CaPt3B [P4mm]
functional: optPBE-vdW
remark: without LO-TO splitting
maximum zone-center phonon frequency (no LO-TO splitting): 591 cm-1

trigonal Ge2SSe3 [P-3m1, no. 164]
functional: DFT (LDA)
density of electronic states g(E) within roughly 0.4 eV on either side of the Fermi level: 0.340 states/eV per atom

tetragonal Al2Pt [I4/mcm, no. 140]
functional: PET-OMat-S (machine-learned potential)
volume per atom: 16.4 Å3/atom
lab value: Al2Pt (Fm-3m): volume 17.20 Å³/atom (diffraction)

monoclinic Sr2ZnSi3 [Cm, no. 8], keeping the Sr2ZnAl3 lattice
functional: hybrid DFT (HSE06)
remark: doubtful: a control may not isolate what it is meant to, or may not be quite as described
density of electronic states g(E) within roughly 0.2 eV on either side of the Fermi level: 0.335 states/eV per atom

orthorhombic BaLaAgS3 [Cmcm, no. 63], uniaxial strain ε = -3% along [001]
functional: DFT (PBEsol)
lowest zone-center optical phonon frequency (negative if imaginary): 49.70 cm-1

cubic MnCoNiIn [F-43m, no. 216]
functional: DFT (r2SCAN)
remark: without LO-TO splitting
maximum zone-center phonon frequency (no LO-TO splitting): 242 cm-1

tetragonal BaIn2Sb [P4mm, no. 99]
functional: HISS
remark: without LO-TO splitting
maximum zone-center phonon frequency (no LO-TO splitting): 138 cm-1

orthorhombic TaW3Mo4 [Pmmm, no. 47], under biaxial strain of -1.5% in the (100) plane
functional: DFT (PBEsol)
density of electronic states g(E) within roughly 0.2 eV on either side of the Fermi level: 0.512 states/eV per atom
avg. in-plane stress (+ = tension): -9.122 GPa

tetragonal CdHg3Te4 [I-42m, no. 121], shear strain of +6.75% between the [001] and [110] directions
functional: DFT (r2SCAN)
remark: doubtful: the gap is so narrow that the bands may be crossed or inverted
computed electronic band gap: 0.07 eV

orthorhombic LaCN2F [Cmcm, no. 63]
functional: DD-RSH-CAM+SOC
computed electronic band gap: 5.07 eV

AlPS4 [I-4]
functional: HSE06@PBE
computed minimum direct energy gap: 3.683 eV

rhombohedral La2Al2Se [R-3m, no. 166]
functional: PET-MAD-S 1.6 (machine-learned potential)
second-order elastic constant C44: 39.42 GPa
ν_VRH: 0.266
speed of sound (longitudinal, polycrystalline): 4.602 km/s
speed of sound (shear waves, polycrystal): 2.599 km/s
Debye temperature (elastic): 286.5 K

tetragonal LaY2TiO [P4/mmm, no. 123], keeping the LaY2ZrO lattice
functional: PBEsol+DMFT
largest local d moment surviving at long times in the paramagnet: 0.834 μ_B
maximum equal-time d-shell moment: 1.831 μ_B
effective mass enhancement: 1.409

orthorhombic Y2PdSn [Amm2, no. 38]
functional: DFT (PBEsol)
density of electronic states g(E) within roughly 0.2 eV on either side of the Fermi level: 0.619 states/eV per atom
avg. Fermi velocity v_F: 3.190 10⁵ m/s
Voigt–Reuss–Hill shear modulus: 30.80 GPa
aggregate Young's modulus Y (VRH): 81.80 GPa
isotropically averaged Drude plasma energy: 2.781 eV
direction-averaged ρλ: 24.29 10⁻¹⁶ Ω m²

hexagonal LiGeN [P63mc, no. 186]
functional: DFT (LDA)
computed electronic band gap: 1.46 eV

Cu2TeCl6 [R-3]
functional: r2SCAN+D4
formation enthalpy: -0.68 eV per atom